Relaxed structures from a DFT study of Sn on Bi's site in SrBi2Ta2O9 (Cmc21)

They can include metastable forms and reference structures, such as a clean host or a free molecule. Learned potentials proposed many of the starting structures, and made any amorphous part.

A periodic cell (Bi15O72SnSr8Ta16, charge +1), relaxed in r2SCAN with forces of up to 0.18 eV/Å left:
112
Lattice="0 0 -11.1166 0 11.1055 -5.5583 12.5713 -2.7764 0" pbc="T T T"
O 10.506 8.382 -15.519
O 1.683 8.326 -15.426
O 6.268 8.49 -15.095
O 8.633 4.536 -14.109
O 3.943 7.357 -14.123
Ta 10.482 4.169 -14.01
O 0.028 6.66 -14.034
Ta 2.1 6.924 -14
Sr 0.009 9.72 -14.012
Bi 5.008 3.97 -13.484
Bi 7.505 6.789 -13.502
Bi 4.969 9.557 -13.484
O 10.473 2.675 -12.751
O 10.432 8.24 -12.762
O 2.252 5.417 -12.738
O 1.659 2.702 -12.649
O 10.874 5.491 -12.63
O 1.704 8.255 -12.628
O 6.262 5.45 -12.3
O 6.273 8.246 -12.318
O 6.241 2.637 -12.221
O 8.62 1.007 -11.337
O 3.917 3.396 -11.263
O 0.052 4.411 -11.321
O 8.625 6.569 -11.307
O 3.956 9.319 -11.334
O 0.013 9.977 -11.343
Sr 12.546 -1.438 -11.233
Ta 10.457 1.361 -11.246
Ta 2.069 4.093 -11.233
Sr 12.568 4.145 -11.225
Ta 10.487 6.938 -11.247
Ta 2.097 9.701 -11.249
Bi 7.453 -1.146 -10.766
Bi 7.639 4.462 -10.691
Bi 5.016 7.148 -10.721
Sn 5.234 1.826 -10.592
O 1.973 0.001 -9.976
O 10.462 2.834 -9.976
O 2.206 5.567 -9.969
O 10.456 8.4 -9.968
O 10.895 0.028 -9.864
O 1.61 2.791 -9.858
O 10.904 5.595 -9.873
O 1.711 8.349 -9.872
O 6.217 0.267 -9.638
O 6.296 5.713 -9.513
O 6.28 8.459 -9.537
O 6.383 3.022 -9.437
O 3.936 1.649 -8.985
O 8.603 -0.993 -8.586
O 8.662 4.611 -8.575
O 0.016 6.658 -8.566
Ta 10.433 -1.376 -8.473
O 0.034 1.142 -8.463
Ta 2.081 1.368 -8.514
Ta 10.498 4.172 -8.466
Ta 2.103 6.927 -8.47
O 3.952 7.326 -8.532
Sr 0.004 9.713 -8.451
Sr 0.001 4.142 -8.424
Bi 7.543 1.27 -7.891
Bi 5.084 4.13 -7.904
Bi 7.561 6.861 -7.945
Bi 4.954 9.558 -7.948
O 2.209 -0.105 -7.223
O 10.453 2.685 -7.202
O 2.123 5.451 -7.19
O 10.427 8.229 -7.194
O 10.843 -0.067 -7.08
O 1.859 2.688 -7.096
O 10.889 5.472 -7.072
O 1.679 8.241 -7.089
O 6.257 -0.082 -6.787
O 6.303 5.513 -6.764
O 6.286 8.294 -6.766
O 6.276 2.71 -6.732
O 8.611 1.036 -5.774
O 0.011 4.348 -5.79
O 8.628 6.532 -5.753
O 12.551 7.142 -5.803
O 3.922 9.304 -5.777
Sr 0.005 1.397 -5.682
Ta 10.473 1.368 -5.683
O 3.992 3.838 -5.694
Ta 2.131 4.139 -5.675
Sr 0.007 6.891 -5.659
Ta 10.484 6.907 -5.682
Ta 2.064 9.664 -5.69
Bi 7.51 -1.199 -5.181
Bi 4.995 7.171 -5.154
Bi 4.998 1.61 -5.134
Bi 7.552 4.385 -5.124
O 2.112 0.059 -4.418
O 10.502 2.838 -4.409
O 2.097 5.6 -4.394
O 10.852 0.033 -4.301
O 1.696 2.797 -4.317
O 10.898 5.571 -4.295
O 6.246 0.111 -3.988
O 6.249 5.672 -3.961
O 6.289 2.884 -3.906
O 12.56 -1.651 -2.975
O 8.603 -0.998 -2.965
O 3.928 1.783 -3.004
Ta 10.454 -1.382 -2.899
Ta 2.079 1.38 -2.901
Sr 12.566 1.37 -2.897
Bi 7.483 1.211 -2.393
O 2.122 -0.113 -1.648
O 10.883 -0.064 -1.513
O 6.116 -0.001 -1.173
